First-principles data

[SevenNet-0+D3(BJ) (machine-learned potential)] SnHfS2Se2 [P2/m]: E_form = -0.98 eV per atom
[PBEsol] wurtzite boron phosphide (remark: doubtful): static dielectric constant = 9.4; vs lab value: BP (cubic, F-43m): static permittivity 11 (298 K)
[optB88-vdW] γ-InSe [R3m], sheet, 1 layer: electron affinity (EA) = 4.65 eV; vs lab value: InSe (layered, R3m): electron affinity 4.45 eV (few layers)
[HSE06] SrBaS2O6 [Pm], Bi replacing S (BiS) (site 2 of 2), Bi doping level: 25%: calculated maximum gap around the Fermi energy = 4.776 eV, calculated energy of the lowest unoccupied state relative to the highest occupied state = 0.000 eV